Experiment gives KZnSb (P63/mmc) a volume of 31.24 Å³/atom (diffraction). HSE06+D3 gives KZnSb [Pnma, no. 62] a volume of 24.9 Å³/atom.
r²SCAN gives Ra2YSbO6 [Fm-3m] an electronic permittivity of 4.03, a lowest optical vibration at Γ of 91 cm⁻¹ and a highest vibration at Γ, with the longitudinal shift of 722 cm⁻¹.
r2SCAN+rVV10, for the best-conducting or the mean polarisation gives Na2Sr2N [P-3m1, no. 164] (wavelength: 633, thickness: 10) an energy of the lowest plasmon for the best-conducting or the mean polarisation of 2.48 eV and a photon energy at which transitions between bands give an ε2 of 1 for the best-conducting or the mean polarisation of 1.46 eV.
Experimentally, BaO (NaCl type, Fm-3m) has a smallest direct gap of 3.98 eV (single crystal, 2 K, direct gap at X point). HSE predicts that NiAs-type BaO [P63/mmc] has a theoretical least direct gap of 3.84 eV.
r²SCAN predicts that Li2MgSi [P63/mmc] has a density of 1.52 g/cm³, an energy above competing phases of 22 meV/atom, a cohesive energy of 2.64 eV/atom and a states at Fermi level of 0.06 per eV per atom.
GGA-PBEsol gives ScRh2Pb [Fm-3m, no. 225] a density of 11.31 g/cm³ and a states at Fermi level of 1.26 per eV per atom.
GGA-PBE gives CoNiBe2 [Fm-3m, no. 225] (compare: elements) a volume in PBE of 8.75 Å³ per atom and a formation energy in PBE of -0.411 eV per atom.
r²SCAN predicts that LaZr2Si2 [Cmmm, no. 65] has a net magnetic moment of 0.00 μB/atom.
DFT-LDA gives LiTlI2 [I4/mcm, no. 140] a volume of 29.9 Å³/atom.
r²SCAN predicts that KBiS2 [R-3m] (remark: without LO-TO splitting) has a highest zone-center phonon frequency of 254 cm-1.
r²SCAN predicts that Li3Pd4Pb [I4/mmm] has a density of 9.21 g/cm³, an energy above competing phases of -10 meV/atom, a cohesive energy of 3.43 eV/atom and a states at Fermi level of 0.21 per eV per atom.
PET-MAD, by classical dynamics at 300 K predicts that Ni3RuAl4 [Im-3m, no. 229] (temperature: 1200) has a linear thermal expansion at 300 K in dynamics under a universal potential of 13.2 10⁻⁶/K.
DD-r2SCANH with spin-orbit coupling predicts that KAg2SbS4 [I-42m] has a theoretical band gap of 1.80 eV.
GGA-PBEsol predicts that ZrZnAl2 [P4/mmm, no. 123] has a resistivity at 300 K of a square wire 8 nm wide of 23.5 μΩ cm.
HSE predicts that AuAlO2 [R-3m] has a theoretical least direct gap of 2.71 eV.
r²SCAN gives Cs2SrP2O7 [C2/c, no. 15] a static dielectric constant of 7.7.
HSE predicts that Sr3LaSbTe3 [P4/mmm] has a theoretical band gap of 0.51 eV.
r²SCAN predicts that Sr4NiAu [P2_1/m, no. 11] has a volume of 38.0 Å³/atom.
GGA-PBEsol predicts that Ti3Ir2Ga3 [P-62m] has a phonon-limited resistivity at 300 K of 76.9 μΩ cm.
scattering in proportion to the density of states in r2SCAN with spin-orbit coupling gives SrBeAsH [P3m1] (temperature: 600, doping: 20) a Seebeck coefficient with 10²⁰ electrons per cm³ at 600 K, with scattering in proportion to the density of states of -213 μV/K and a Seebeck coefficient with 10²⁰ holes per cm³ at 600 K, with scattering in proportion to the density of states of 116 μV/K.
r2SCAN+rVV10 predicts that AlPS4 [P-42c, no. 112] has a highest vibration at Γ, without the longitudinal shift of 597 cm⁻¹, a strongest Raman line between 120 and 400 cm⁻¹ of 145 cm⁻¹, a scattering efficiency of the strongest Raman line between 120 and 400 cm⁻¹ of 502.4 10⁻⁹ per cm and steradian, a scattering efficiency of all the Raman lines between 120 and 400 cm⁻¹, longitudinal ones aside of 1226.0 10⁻⁹ per cm and steradian and a share of the strongest Raman line between 120 and 400 cm⁻¹ in the spectrum's area of 21 %.
r2SCAN+rVV10 predicts that Ba3In9BiTe2 [I4/mmm] has a net magnetic moment of 0.00 μB/atom.
r2SCAN+rVV10 predicts that Na2HgPb [Fm-3m, no. 225] has a formation energy of -0.16 eV/atom.
time-dependent r2SCAN gives Re4RuAl2 [I4/mmm, no. 139] a main peak of electron energy loss by TDDFT of 26.3 eV.